Computed values

Calculations on Ti4RuCu in P4/mmm with PBEsol yield a minimum optical phonon frequency ω_min at the Γ point (imaginary modes negative) of 103.9 cm^-1, an ab-plane electron-phonon resistivity at 300 K of 17.02 micro-ohm cm, a phonon-limited electrical resistivity ρ_c at 300 K of 45.42 micro-ohm cm, an electron-phonon interaction constant lambda of 0.280 and a conduction-electron mean free path at 300 K of 6.856 nm. Calculations on CrCo3 in Pm-3m with r²SCAN (remark: without LO-TO splitting) yield a top zone-centre optical mode of 272 cm^-1. Calculations on CuHf2P3 in P-4m2 with PBEsol (remark: without LO-TO splitting) yield a top zone-centre optical mode of 333 cm^-1. With r²SCAN, we obtain for AcZn2VN4 in I-42m (+1% strain applied along the [001] axis) a static dielectric constant of 21.5. Calculations on Ge3S5Se in Cm with r2SCAN+rVV10 yield a minimum optical phonon frequency ω_min at the Γ point (imaginary modes negative) of 74.99 cm^-1. With HSE06+D3, we obtain for ordered BCl0.5Br2.5 in Pm (external pressure of 8 GPa) a volume per atom of 21.3 Å3/atom. With HSEsol, we obtain for ε-InSe in P-6m2 a calculated energy band gap of 1.04 eV. Experimentally, it has a band gap of 1.31 eV (4 K, near-band-edge photoluminescence peak). Calculations on Sr2PtI in P21/m with r²SCAN yield a Debye temperature derived from elastic moduli of 167.0 K. With PBEsol, we obtain for Au3NbTe4 in P-43m (-3% biaxial strain in the (110) plane, other dimensions held) (remark: doubtful) a static dielectric constant of 13.9. Calculations on ZrAu2Zn in P4/mmm with HISS yield a density of states within about 0.2 eV of the Fermi energy of 0.466 states/eV per atom and an average electron speed at the Fermi level of 7.311 10⁵ m/s. Calculations on ordered Mg0.75Zn0.25O in P3m1 (biaxially strained by +1.5% in the (0001) plane) with HSE06 yield a calculated E_g (direct) of 3.827 eV. With LAK, we obtain for TiMnCoSn in F-43m (+3% biaxial strain in the (001) plane) a volume per atom of 14.8 Å3/atom. Calculations on Cu5ZnSe in P4/mmm with AM05 yield a density of states within about 0.2 eV of the Fermi energy of 0.352 states/eV per atom. With DD-RSH-CAM, we obtain for CaC2N2Se2 in C2/c a calculated E_g (direct) of 5.324 eV. With LDA, we obtain for Na2SrPbI6 in R3 a hole effective mass m_h* harmonically averaged over directions of 1.371 mₑ. With rev-vdW-DF2, we obtain for Nb2AsP in Cm a volume per atom of 17.0 Å3/atom.